First-principles data

Within HSE06, KAuSe2 in P4/mbm is found to have a volume of 28.7 Å³ per atom. Experiment gives it a volume of 27.16 Å³/atom (diffraction). ordered YSi0.75Ge0.25 in Cm was studied in WC, where its density of states within about 0.4 eV of the Fermi level equals 0.542 states/eV per atom. AgGa2Ge in P4/mmm was studied in PBEsol, where its elastic constant C33 equals 99.23 GPa, its elastic constant C44 equals 9.07 GPa, its Drude plasma energy (mean over directions) equals 9.397 eV, its Drude plasma energy (in the basal plane) equals 9.192 eV, its Drude plasma energy (along c) equals 9.794 eV and its resistivity times mean free path, ρλ (mean over directions) equals 7.581 10⁻¹⁶ Ω m². Within PET-MAD-S 1.6 (machine-learned potential), Ag2SiSeTe2 in Cmc2_1 is found to have a volume of 28.3 Å³ per atom. Within PBEsol, CuAu-type CuInS2 is found to have a lowest optical phonon at the zone centre (negative if imaginary) of 65.28 cm⁻¹, a mean lattice thermal conductivity at 300 K of 13.04 W/(m K), a lattice thermal conductivity across the c axis at 300 K of 14.07 W/(m K), a lattice thermal conductivity along the c axis at 300 K of 10.96 W/(m K) and a mean lattice thermal conductivity at 300 K with a single isotope of each element of 13.13 W/(m K). Experiment gives CuInS2 (chalcopyrite, I-42d) a thermal conductivity of 0.037 W/(cm K). Within r2SCAN+D3(BJ), Fr2KIBr2 in C2/m is found to have a volume of 48.0 Å³ per atom. Au2AgGa in P4/mmm (cell parameters taken from Pd2AgGa) was studied in HSE06, where its density of states within about 0.2 eV of the Fermi level equals 0.222 states/eV per atom and its mean Fermi velocity equals 12.86 10⁵ m/s. Y2HfN3 in P-3m1 was studied in PBEsol, where its volume equals 13.1 Å³ per atom.